AlGaIn2P4 (No. 115); PET-OMat-S+D3(BJ) (machine-learned potential); volume: 22.7 Å³ per atom
Au3BiInSn (No. 146), sheared by +3.6% between the [11-20] and [1-100] axes; HSE06; density of states within about 0.2 eV of the Fermi energy: 0.336 states/eV per atom; strain energy: 0.520 meV/atom; shear component of the stress tensor: 0.176 GPa
AgLiTe (Pnma); LDA; volume: 20.4 Å³ per atom
F6PbW (No. 148); PBEsol (remark: without LO-TO splitting); ω_max(Γ): 554 cm⁻¹
AgAu2Mg3 (No. 123); r2SCAN; volume: 17.7 Å³ per atom
Rb2ZrCl4Br2 (I4/m); PBEsol; computed E_gap: 3.19 eV [measured: Rb2ZrCl4Br2 (alloy, Fm-3m): optical gap 3.78 eV (optical band gap)]
FePtRhV (No. 47), [001] axis strained by +1%, remaining dimensions unchanged; PBEsol (remark: doubtful); density of states within about 0.2 eV of the Fermi energy: 0.565 states/eV per atom; avg. Fermi velocity vF: 3.577 10⁵ m/s; spin polarization near the Fermi level: -55.08 %; largest atomic spin magnetic moment: 2.546 μ_B; strain energy: 1.456 meV/atom; uniaxial stress (tension positive): 3.488 GPa
In4LuS8Sc (No. 12); HISS; computed E_gap: 0.00 eV
Hf3P4Ti (No. 156); r2SCAN (remark: without LO-TO splitting); ω_max(Γ): 389 cm⁻¹
MgSSe3Zn3 (No. 25); PET-MAD-S 1.6 (machine-learned potential); volume: 22.7 Å³ per atom
strontium yttrium oxide (No. 227); LDA (remark: doubtful: it includes the strain energy of another functional's geometry); E_form: -3.71 eV per atom
LiCaRuGa3 (R3m), -1.5% biaxial strain in the (0001) plane; r2SCAN (remark: doubtful: two programs disagree under PBEsol); strain energy: 3.713 meV/atom
BrHSTl2 (No. 11), +1% uniaxial strain parallel to [100]; PBEsol; lowest optical phonon frequency at Γ (imaginary shown as negative): 25.88 cm⁻¹; ⟨ε∞⟩: 7.113; directionally averaged long-wavelength refractive index: 2.667
In2TiY2 (No. 71); r2SCAN; spin polarization near the Fermi level: 40.97 %; ħω_p (directional average): 2.418 eV; bulk resistivity × MFP, directional mean: 32.90 10⁻¹⁶ Ω m²
Cu2HgSnTe4 (No. 121); HSE06; volume: 30.5 Å³ per atom
Pb5SnTe6 (No. 12); HSE06; minimum first-shell distance around Te: 3.199 Å; maximum distance from Te to its first-shell neighbors: 3.283 Å